{"formula": "AgBiSCl2", "sg": "#63", "xc": "PBE+D3(BJ)", "atomic volume [Å3/atom]": 23.7, "observed": "volume = 24.02 Å³/atom (diffraction)"}
{"formula": "Mg5ZnO6", "sg": "#12", "xc": "CHGNet 0.3.0 (machine-learned potential)", "atomic volume [Å3/atom]": 9.7}
{"formula": "SnSSe", "sg": "#160", "case": "uniaxial strain ε = +0.8% along [1-100]", "xc": "DFT (PBE)", "atomic volume [Å3/atom]": 26.9}
{"formula": "La6ZnSiC2", "sg": "#123", "xc": "SevenNet-l3i5 (machine-learned potential)", "atomic volume [Å3/atom]": 27.6}